{"formula": "Al1 Li1 O8 Se2", "sg": "C2/m", "xc": "HSE06", "calculated bandgap energy [eV]": 5.19}
{"formula": "Cl1 I5 P3 Rh3", "sg": "P31m", "xc": "LDA+SOC", "calculated bandgap energy [eV]": 0.00}
{"formula": "Cd1 S4 Zn3", "sg": "R3m", "xc": "OFR2", "calculated bandgap energy [eV]": 1.68, "experiment": "Cd0.25Zn0.75S (alloy, P63mc): band gap 3.2 eV (film, optical absorption)"}
{"formula": "V4CN3", "sg": "P2/m", "xc": "r2SCAN", "calculated bandgap energy [eV]": 0.00}